Compound  Space group  Case  Theory  Remark  Result  experimental value
Pd₇Se₂  No. 14  (010)-oriented surface, 10.7 Å thin film  DFT (PBEsol)  -  mean distance to the nearest neighbour 2.406 Å; distance between the film's outermost nuclei 10.34 Å; shortest distance between two atoms 2.345 Å  -
CGe₃  No. 156  neutral Ge-site vacancy (site 6 of 6), in the carbon-rich limit, using a cell of 32 atoms  r2SCAN meta-GGA  doubtful: it includes the strain energy of another functional's geometry  formation energy 0.85 eV  -
TiNbSi4  Amm2  -  DFT (PBE)  doubtful: it includes the strain energy of another functional's geometry  formation energy -0.46 eV/atom  -
B₄Co₂Mo  No. 71  (001)-oriented surface, 6.2 Å thin film  DFT (PBE)  -  mean distance to the nearest neighbour 1.937 Å; distance between the film's outermost nuclei 4.472 Å; shortest distance between two atoms 1.800 Å  -
N₂NiO₆  No. 205  neutral O-site vacancy, 36 atoms per supercell  DFT (PBE)  -  net spin moment of the cell 8 μB; largest spin moment on one atom 1.584 μB  -
CNb₂P MAX phase  -  Mo substitutional on Nb, on 1 of 16 sublattice sites  r2SCAN meta-GGA  -  lattice constant a 3.300 Å; lattice constant c 11.52 Å; mean distance from the doped site to its 3 nearest neighbours 2.193 Å; change in volume per atom -0.472 %  -
BiS₂Se₂Ta  No. 8  -  PBE+D3(BJ)  -  mean spacing of the layers 6.099 Å  -
A-type yttrium oxide  No. 164  -  DFT-LDA  -  volume 12.8 Å³/atom  Y2O3 (Ia-3): volume = 15.07 Å³/atom (298 K, diffraction)
vanadium aluminum carbide MAX phase  -  Ga substitutional on Al, on 1 of 8 sublattice sites  r2SCAN meta-GGA  -  density of states within about 0.4 eV of the Fermi level 0.528 states/eV per atom  -
Al₃InN₄  No. 215  As substitutional on N, on 1 of 16 sublattice sites  HSE06@PBE  -  calculated widest gap near the Fermi level 1.971 eV; calculated gap between filled and empty levels 1.971 eV  -
Al₃AsNP  No. 44  Ge substitutional on Al (site 1 of 3), on 1 of 15 sublattice sites  TPSS  doubtful: it includes the strain energy of another functional's geometry  substitution energy 1.55 eV  -
Al₃GaIn₄Se₄Te₄  -  2D slab  PBE0@PBE  -  calculated band gap 1.72 eV  -
HfSSe  -  2D slab  r2SCAN meta-GGA  doubtful  ionization energy 5.96 eV  -
rhombohedral GeSe  R3m  sheet, 2 layers  HSE06@PBE  doubtful  ionization energy 4.79 eV  GeSe (orthorhombic (GeS-type, Pnma)): ionisation energy = 5.47 eV (photoemission)
RuSeTe  No. 31  (100)-oriented surface, 5.9 Å thin film  DFT (PBE)  -  surface energy 1.10 J/m2  -
iron monoboride  No. 141  (110)-oriented surface, 4.1 Å thin film  DFT (PBEsol)  -  surface energy 2.56 J/m2  -
GaBi  P4/nmm  (100) surface, 11.7 Å film  BLYP  doubtful: it includes the strain energy of another functional's geometry  surface energy 0.18 J/m2  -
As₂Cu  No. 58  (100)-oriented surface, 7.1 Å thin film  DFT (PBE)  -  calculated band gap 0.00 eV  -
Te₄Ti₅  No. 87  neutral Ti on the Te site, in the tellurium-rich limit, using a cell of 27 atoms  PET-OMAD-S (machine-learned potential)  -  formation energy 4.38 eV  -
C₂FSc₃  No. 164  -  DFT-LDA  -  calculated band gap 0.31 eV  -
CdHgSeTe  No. 156  Al substitutional on Cd, on 1 of 9 sublattice sites  r2SCAN meta-GGA  -  lattice constant a 4.513 Å; lattice constant c 7.315 Å; mean distance from the doped site to its 4 nearest neighbours 2.588 Å; change in volume per atom -0.338 %  -
Ge₂HfSi₂Ti  No. 22  -  DFT (PBE)  -  formation energy -0.44 eV/atom  -
Na2TaNbO6  R3  -  r²SCAN+D3(BJ)  -  formation energy -2.82 eV/atom  -
InSbSeTe₂  No. 160  2D slab, 1L  PBE+D3(BJ)  doubtful  ionization energy 5.43 eV  -
CoRh  No. 166  (112̄0)-oriented surface, 5.2 Å thin film  DFT (PBEsol)  -  surface energy 2.66 J/m2  -
Ga₃Ta₂  No. 83  (100)-oriented surface, 15.8 Å thin film  r2SCAN meta-GGA  -  work function 3.98 eV  -
B1 lanthanum arsenide  -  (001)-oriented surface, 12.4 Å thin film  r2SCAN meta-GGA  -  ionization energy 3.82 eV  -
HfO₆PbSrTi  No. 25  F substitutional on O (next to 2 Hf), F doping level: 4.17%  DFT (PBEsol)  -  calculated widest gap near the Fermi level 2.653 eV; calculated gap between filled and empty levels 0.000 eV  -
manganese sulfide  -  (001)-cut slab, thickness ~12 Å, Cd replacing the outermost Mn atoms  DFT (PBEsol)  -  calculated band gap 0.00 eV  -
AsNaZn  No. 129  neutral Na-site vacancy, 24 atoms per supercell, pure elements as reference  PET-OMat-S (machine-learned potential)  -  formation energy 1.17 eV  -
C₅Hf₂Si₃  No. 156  P substitutional on C (site 5 of 5), on 1 of 15 sublattice sites  r2SCAN meta-GGA  doubtful: it includes the strain energy of another functional's geometry  substitution energy 0.11 eV  -
Cu₂LaSn₂  No. 129  (100)-oriented surface, 9.0 Å thin film  r2SCAN meta-GGA  -  calculated band gap 0.00 eV  -